Computed values

Task: estimate the r2SCAN+D3(BJ) result for PtNa2I4Br2 (P-1).
Answer: hole effective mass (harmonic mean over directions) 0.699 mₑ, maximum zone-centre vibrational frequency of the computational cell 214.8 1/cm and alloy formation enthalpy from the R-3 parent compounds Na2PtI6 and Na2PtBr6 6.530 meV/atom

Q: What does BEEF-vdW give for Cu3Si (Cmmm)?
A: The heat of formation is 0.03 eV/atom.
In the lab, Cu3Si (phase not stated) shows a formation enthalpy of -13.6 kJ/mol, or -0.0352 eV/atom.

Task: estimate the DFT-r2SCAN result for ScAlO3 (P21/m).
Answer: minimum optical phonon frequency ω_min at the Γ point (imaginary modes negative) 124.2 1/cm, mean electronic dielectric constant ε_∞ 3.320 and isotropically averaged refractive index n(λ → ∞) 1.822

Task: estimate the DFT-PBEsol result for PtNa2S2 (Cmc21).
Answer: ε(0) 11.7

Q: What does r2SCAN+D3(BJ) give for SnCu2Cl6 (R3) (under biaxial strain of +3% in the (0001) plane, other dimensions fixed) (remark: without LO-TO splitting)?
A: The maximum zone-center phonon frequency (no LO-TO splitting) is 280 1/cm.

Q: What does DFT-r2SCAN give for CaZr2TeO8 (Cmmm) (-3% biaxial strain in the (001) plane)?
A: The minimum optical phonon frequency ω_min at the Γ point (imaginary modes negative) is 17.27 1/cm.

Task: estimate the DFT-HSE06 result for SnZnCu2S4 (P-42m).
Answer: heat of formation -0.59 eV/atom
In experiments on SnZnCu2S4 (I-4), the formation enthalpy is -468 kJ/mol (at 298 K, by reaction calorimetry from simple sulphides).

Task: estimate the DFT-PBEsol result for AlB2-type ZrB2 (-2.4% [1-100] uniaxial strain).
Answer: density of states within about 0.2 eV of the Fermi energy 0.095 states/eV per atom, strain energy 10.50 meV/atom and stress along the uniaxial loading direction (positive for tension) -14.11 GPa

Task: estimate the DFT-HSE06 result for FeTi3 (Immm).
Answer: calculated band-gap energy 0.00 eV

Q: What does DFT-HSE06 give for AgCNS (Pnnm) ((001) biaxial strain, ε = +0.75%) (remark: without LO-TO splitting)?
A: The maximum zone-center phonon frequency (no LO-TO splitting) is 2255 1/cm.
Experiment gives unstrained AgCNS (C2/c) a highest zone-centre phonon of 2150 cm⁻¹ (powder, Raman).

Task: estimate the PET-OMAD-S (machine-learned potential) result for ZrTi2Os3 (P-3m1).
Answer: G_VRH 103.7 GPa, isotropic Young's modulus in the Voigt–Reuss–Hill (VRH) scheme 269.3 GPa, maximum zone-centre vibrational frequency of the computational cell 267.8 1/cm, alloy formation enthalpy from the Pm-3m parent compounds TiOs and ZrOs 51.74 meV/atom, Poisson's ratio (Hill) 0.299 and polycrystalline longitudinal sound velocity 5.138 km s⁻¹

Task: estimate the DFT-PBEsol result for CdMgS2 (C2/m).
Answer: maximum zone-centre vibrational frequency of the computational cell 402.8 1/cm